Simulation summary

Compound; Space group; Case; Functional; Cell volume per atom [Å³ per atom]; measured
tetragonal TaAlN2O; P4mm, No. 99; P = 10 GPa; GGA-PBEsol; 12; -
tetragonal RhCa2; I4/mmm, No. 139; -; PET-OMat-S (machine-learned potential); 27; -
orthorhombic Bi2NiO6; Pnnm, No. 58; -; r²SCAN; 14; -
rhombohedral In2LaCsCl6; R3, No. 146; -; B3PW91; 40; -
monoclinic InCu6Y6Ge2; C2/m, No. 12; P = 5 GPa; r²SCAN; 19; -
orthorhombic MoZrSi; Pnma, No. 62; under biaxial strain of +1.5% in the (001) plane; PET-OMat-S (machine-learned potential); 17; -
MgCdRh8Zn4Si2; I4/mmm; -; PET-OMAD-S (machine-learned potential); 13; -
tetragonal AlInRh2Fe2Ti2; P-4m2, No. 115; -; r²SCAN; 14; -
monoclinic Ta3TeSe5; Cm, No. 8; -; r²SCAN+D3(BJ); 23; -
orthorhombic MgAg2SiS4; Pmn21, No. 31; -; r²SCAN; 22; -
Sc2AuAl4Ge2; I4/mmm; -; PET-OMat-S (machine-learned potential); 19; -
monoclinic AlWO4; C2/m, No. 12; -; HSE; 10; volume = 9.78 Å³/atom (diffraction)
Mn4Fe2GeSi; P-4m2; -3.6% biaxial strain in the (001) plane; MACE-MPA-0 (machine-learned potential); 11; -
orthorhombic calcium zirconate; Pnma, No. 62; P = 8 GPa; GGA-PBEsol; 12; CaZrO3 (Pnma) at ambient pressure: volume = 12.87 Å³/atom (diffraction)
orthorhombic Co4Fe2Si3Ge; Pmm2, No. 25; uniaxially strained by -2% along [001]; PET-OMat-S (machine-learned potential); 12; -
C15 Co2Zr; Fd-3m, No. 227; under biaxial strain of +1% in the (001) plane; MACE-MPA-0 (machine-learned potential); 14; unstrained Co2Zr (Fd-3m): volume = 13.89 Å³/atom (diffraction)
Zn3P2O8; P-1; -; GGA-PBEsol; 11; Zn3P2O8 (C2/c): volume = 12.80 Å³/atom (diffraction)
hexagonal silver bifluoride; P63/mmc, No. 194; -; r²SCAN; 14; -
trigonal ScAgSe2; P3m1, No. 156; -; PET-MAD-S 1.6 (machine-learned potential); 24; -
tetragonal Ir2MoCd; P4/mmm, No. 123; -; TM; 15; -
orthorhombic Al2ZnIr2MnZr2; Fmm2, No. 42; -; r²SCAN; 15; -
monoclinic AuCuSc3; P2/m, No. 10; -; vdW-DF3-opt2; 20; -
monoclinic AgAuK2Te2; C2/m, No. 12; -; PBEsol+D3(BJ); 33; -
Sc2Rh4GaAl; P4/mmm; -; GGA-PBEsol; 15; -
monoclinic Al6Ta; C2/m, No. 12; -; BEEF-vdW; 17; -
monoclinic Sn2CuSb3; Cc, No. 9; P = 1 GPa; GGA-PBEsol; 31; -
monoclinic Sb2AsSe2; C2/m, No. 12; -; rev-vdW-DF2; 26; -
tetragonal InNa2H5; P4/mmm, No. 123; -; GGA-PBEsol; 14; -
CrRu5; Cmmm; -; GGA-PBEsol; 13; -
tetragonal GaIn3As3P; P4/mmm, No. 123; under biaxial strain of -1.2% in the (001) plane; GGA-PBEsol; 21; -
ZnSc2CSn; P4/mmm; -; MACE-MPA-0 (machine-learned potential); 17; -
USn; R-3m; +1.6% uniaxial strain along [0001]; DFT-LDA; 22; -